DFT (PBEsol) gives monoclinic Pd₂Co₂GeSi₃ in Pm, no. 6 a density of states within about 0.2 eV of the Fermi energy of 0.294 states/eV per atom. DFT (PBEsol) predicts that B1 NbC has a density of states within about 0.2 eV of the Fermi energy of 0.360 states/eV per atom, a ⟨vF⟩ of 8.205 10⁵ m/s, a Hill shear modulus of 222.4 GPa, a Young's modulus E in the Hill approximation of 542.4 GPa, an elastic stiffness coefficient c11 of 721.7 GPa and an elastic stiffness coefficient c12 of 121.9 GPa. Measurements on it find a shear modulus of 200 GPa (cubic, 293 K), a Young's modulus of 455 GPa (nanoindentation), a C11 of 620 GPa (rock salt, single crystal) and a C12 of 200 GPa (rock salt, single crystal).